| Crystal | Symmetry | Case | Functional | Remark | Ionization potential [eV] | observed |
|---|---|---|---|---|---|---|
| LuCuO2 | P63/mmc | (10-10) surface | r²SCAN | - | 4.88 | - |
| Sr₄Zr₃O₁₀ | No. 42 | (010) face | r²SCAN | - | 4.67 | - |
| RbAg₃Te₂ | No. 12 | (001) face | r2SCAN+rVV10 | - | 2.64 | - |
| AgZnInTe₃ | No. 20 | (310) face | r2SCAN+rVV10 | - | 5.33 | - |
| AgMgGaSe₃ | No. 9 | (010) face | r2SCAN+rVV10 | - | 5.83 | - |
| silver perrhenate | No. 88 | (112) face | r²SCAN | - | 7.34 | - |
| SrZn2P2 | P-3m1 | (10-11) surface | r²SCAN | - | 3.75 | SrZn2P2 (P-3m1): ionisation energy = 5 eV (powder, photoelectron yield spectroscopy) |
| monoclinic calcium gallate | - | (100) face | r²SCAN | - | 6.05 | - |
| ordered ZnTe₀.₇₅Se₀.₂₅ | No. 160 | (112̄0) face | r²SCAN | - | 5.52 | - |
| AgBTe₂ | No. 122 | (110) face | r²SCAN | - | 5.17 | - |
| Bi₃In₅S₁₂ | No. 2 | (100) face | r²SCAN | - | 6.67 | - |
| Bi₂OS₂ | No. 129 | (001) face | r2SCAN+rVV10 | - | 5.13 | - |
| scheelite-type lead tungstate | No. 88 | (101) face | r2SCAN+rVV10 | - | 6.14 | - |
| NaTl₂MoF₆ | No. 225 | (110) face | r2SCAN+U | - | 5.65 | - |
| Sr₃SbBO₃ | No. 194 | (112̄8) face | r2SCAN+rVV10 | - | 3.30 | - |
| Zn3BeS4 | R3m | (11-20) surface | r2SCAN+rVV10 | - | 6.39 | - |
| CsCuSe₂ | No. 14 | (100) face | r²SCAN | - | 2.32 | - |
| zirconium disulfide | No. 164 | (0001) face | r2SCAN+rVV10 | - | 6.77 | ZrS2 (P-3m1): ionisation energy = 6.9 eV (single crystal, (001) face, photoemission threshold) |
| Ca₃Bi₂Te₆ | No. 166 | (0001) face | r²SCAN | - | 5.81 | - |
| NdCuTe₂ | No. 14 | (111̄) face | r²SCAN | 4f levels left out | 4.95 | - |
| Sr₂HfS₄ | No. 55 | (201) face | r²SCAN | - | 4.85 | - |
| Ba₂CaAs₂ | No. 72 | (010) face | r2SCAN+rVV10 | - | 3.21 | - |
| barium dititanate | No. 62 | (100) face | r²SCAN | - | 4.95 | - |
| Ca3Ti2O7 | Cmcm | (100) surface | r²SCAN | - | 4.84 | - |